{"compound": "awaruite (Ni3Fe)", "system": "-1% [110] uniaxial strain", "method": "r2SCAN meta-GGA", "density [g cm⁻³]": 8.918, "mean distance to the closest neighbouring atom [angstrom]": 2.460, "minimum first-shell coordination distance d_min of Fe [angstrom]": 2.460, "longest Fe–X distance (X = first-shell neighbor) [angstrom]": 2.485, "mean strain normal to the load axis [%]": 0.266}
{"compound": "Cd4SnS3Se2", "space_group": "Imm2", "system": "on the lattice of Pb4SnS3Se2", "method": "r2SCAN meta-GGA", "lowest ω_opt(Γ) (< 0 if imaginary) [cm⁻¹]": -137.6}
{"compound": "LiHgBiF6", "space_group": "P3", "system": "+1% [0001] uniaxial strain", "method": "HSE06 hybrid DFT", "computed electronic band gap [eV]": 4.72}
{"compound": "NaSr2AcSe4", "space_group": "P2/m", "method": "GGA-PBEsol", "m_h* (harmonic average over directions) [m_0]": 0.709, "arithmetic mean of the Voigt and Reuss shear moduli [GPa]": 25.63, "Hill-averaged Young's modulus [GPa]": 64.25, "maximum phonon frequency at Γ (simulation cell) [cm⁻¹]": 165.9, "Voigt-Reuss-Hill Poisson ratio ν_VRH": 0.253, "longitudinal sound velocity v_l (polycrystalline) [km s⁻¹]": 3.868}
{"compound": "SiGe3", "space_group": "R3m", "system": "+3% biaxial strain parallel to (0001), zero out-of-plane strain", "method": "r2SCAN meta-GGA", "lowest ω_opt(Γ) (< 0 if imaginary) [cm⁻¹]": 59.02}
{"compound": "NaHf2N3", "space_group": "P-3m1", "method": "GGA-PBEsol", "static dielectric constant ε_0": 32.7}
{"compound": "YGaOSe2", "space_group": "P4/nmm", "method": "HSE06 hybrid DFT", "computed direct band gap [eV]": 1.789}
{"compound": "Lu3ScS4F4", "space_group": "I4mm", "method": "r2SCAN meta-GGA", "formation energy [eV atom⁻¹]": -3.18}
{"compound": "Mn2OSe", "space_group": "P3m1", "system": "at 1 gigapascals", "method": "GGA-PBEsol", "lowest ω_opt(Γ) (< 0 if imaginary) [cm⁻¹]": 164.1}
{"compound": "TaTi2Mo9", "space_group": "Immm", "method": "PET-OMat-S (machine-learned potential)", "bulk modulus B [GPa]": 220}
{"compound": "MgZn3S4", "space_group": "P-43m", "system": "-1.5% equibiaxial strain in (001)", "method": "GW (G0W0 from r2SCAN)", "computed electronic band gap [eV]": 3.91, "measured": "Zn0.75Mg0.25S (alloy, P63mc): band gap 3.95 eV (film, 300 K, optical transmission)"}
{"compound": "BaAuIn3", "space_group": "I4mm", "method": "PET-OMat-S (machine-learned potential)", "remark": "without LO-TO splitting", "highest Γ-point phonon frequency [cm⁻¹]": 134}
{"compound": "C49 hafnium disilicide", "space_group": "Cmcm", "system": "at 8 gigapascals", "method": "GGA-PBEsol", "density of states within about 0.2 eV of the Fermi energy [states/eV per atom]": 0.199}
{"compound": "beta-beryllium monoxide", "system": "+0.5% [001] uniaxial strain", "method": "GGA-PBEsol", "total energy per atom referenced to zero strain [meV per atom]": 0.167, "tension-positive uniaxial stress [GPa]": 2.002}
{"compound": "Sc2AlF9", "space_group": "P-3m1", "system": "-0.8% equibiaxial strain in (0001)", "method": "PET-MAD-S 1.6 (machine-learned potential)", "volume [Å³ per atom]": 14.6}
{"compound": "Ba2MgCl6", "space_group": "P-62m", "method": "PET-OMat-S (machine-learned potential)", "volume [Å³ per atom]": 26.3}
{"compound": "Cu2SnGeAs4", "space_group": "I-4", "method": "optPBE-vdW", "volume [Å³ per atom]": 23.8}
{"compound": "Ba2ZnSbO6", "space_group": "Fm-3m", "method": "vdW-DF2", "lowest ω_opt(Γ) (< 0 if imaginary) [cm⁻¹]": 93.76}
{"compound": "GaAl2N2As", "space_group": "P21", "method": "r2SCAN meta-GGA", "bulk modulus B [GPa]": 145}
{"compound": "CsKScBiSe4", "space_group": "P2/m", "method": "GGA-PBEsol", "bulk modulus B [GPa]": 39}
{"compound": "AsS2", "space_group": "C2/m", "method": "DD-PBE0", "computed direct band gap [eV]": 2.010}
{"compound": "Cu3VS2Te2", "space_group": "Cmm2", "method": "vdW-DF-cx", "computed electronic band gap [eV]": 0.53}
{"compound": "ZnBiI", "space_group": "Cmcm", "system": "+1.6% [001] uniaxial strain", "method": "r2SCAN+D3(BJ)", "volume [Å³ per atom]": 35.9}
{"compound": "La4N2S3", "space_group": "C2/c", "system": "+3% uniaxial strain along [010], other dimensions held", "method": "GGA-PBEsol", "total energy per atom referenced to zero strain [meV per atom]": 9.009, "tension-positive uniaxial stress [GPa]": 3.972}
{"compound": "Ti6N", "space_group": "P-31m", "method": "HSE12s", "computed electronic band gap [eV]": 0.00}
{"compound": "Lu2N", "space_group": "P-3m1", "method": "GGA-PBEsol", "density of states within about 0.2 eV of the Fermi energy [states/eV per atom]": 0.919, "mean Fermi velocity ⟨v_F⟩ [10⁵ m/s]": 2.828, "Drude plasma energy ħω_p averaged over directions [eV]": 3.537, "ħω_p,ab [eV]": 3.686, "c-axis unscreened plasma energy [eV]": 3.219, "orientationally averaged ρλ figure of merit [10⁻¹⁶ Ω m²]": 13.21}
{"compound": "PtNiSi4", "space_group": "R-3m", "method": "HSE06 hybrid DFT", "density of states within about 0.2 eV of the Fermi energy [states/eV per atom]": 0.223}
{"compound": "Mg4S2SeTe", "space_group": "I-42m", "method": "r2SCAN+rVV10", "volume [Å³ per atom]": 25.8}
{"compound": "4H-metallic silver", "space_group": "P63/mmc", "system": "+2.4% axial strain along [11-20] at fixed cross-section", "method": "GFN1-xTB (tight binding)", "remark": "without LO-TO splitting", "highest Γ-point phonon frequency [cm⁻¹]": 157}
{"compound": "LaIrSb", "space_group": "I41md", "method": "MS-PBEl", "formation energy [eV atom⁻¹]": -0.85}
{"compound": "NbMo", "space_group": "Imma", "method": "PET-MAD-S 1.6 (machine-learned potential)", "volume [Å³ per atom]": 16.8}
{"compound": "ScGeNO2", "space_group": "Imma", "method": "BEEF-vdW", "remark": "without LO-TO splitting", "highest Γ-point phonon frequency [cm⁻¹]": 702}